Calculated properties

## Ba2Au2Sn (Immm), +1.5% biaxial strain in the (100) plane
mBEEF results
density of states within about 0.2 eV of the Fermi level: 0.294 states/eV per atom

## Sr$_2$CdP$_2$ (#36)
HSE06 results
volume: 27.1 Å³/atom

## AgAlCl$_4$ (#82)
r2SCAN results
remark: without LO-TO splitting
highest zone-center phonon: 484 cm-1

## SnSiS2Te2 (P21)
r2SCAN+D3(BJ) results
density: 4.049 g/cm³
mean distance to the nearest neighbour: 2.315 Å
lattice constant a: 6.938 Å
lattice constant b: 8.004 Å
lattice constant c: 7.427 Å
β of the conventional cell: 112.1 °

## CoMn8 (I4/mmm)
HSE06 results
remark: not the ground state; doubtful
density of states within about 0.2 eV of the Fermi level: 0.744 states/eV per atom

## Rb$_2$HfCl$_6$ (#164)
LDA results
remark: doubtful
hole mass (harmonic mean over directions): 1.696 m_e

## SnPtS$_2$Te$_2$ (#10)
HSE12s results
calculated band gap: 0.62 eV

## CdO (Fm-3m), +0.8% biaxial strain in the (001) plane
r2SCAN results
volume: 13.1 Å³/atom
lab value: unstrained CdO (Fm-3m): volume 12.95 Å³/atom (diffraction)

## YCo$_2$NiB (#123), cell parameters taken from YRh$_2$NiB
BLYP results
magnetic moment: 0.00 μB/atom

## AgAlSe$_2$ (#115), +1.2% (001) biaxial strain
MACE-MPA-0+D3(BJ) (machine-learned potential) results
volume: 24.4 Å³/atom
lab value: unstrained AgAlSe2 (I-42d): volume 23.83 Å³/atom (diffraction)

## BaZnGa$_2$Al (#119), ε_[001] = +1%, uniaxial
r2SCAN results
remark: without LO-TO splitting
highest zone-center phonon: 254 cm-1

## AgAuAl$_2$ (#99)
PET-OMAD-S (machine-learned potential) results
volume: 16.3 Å³/atom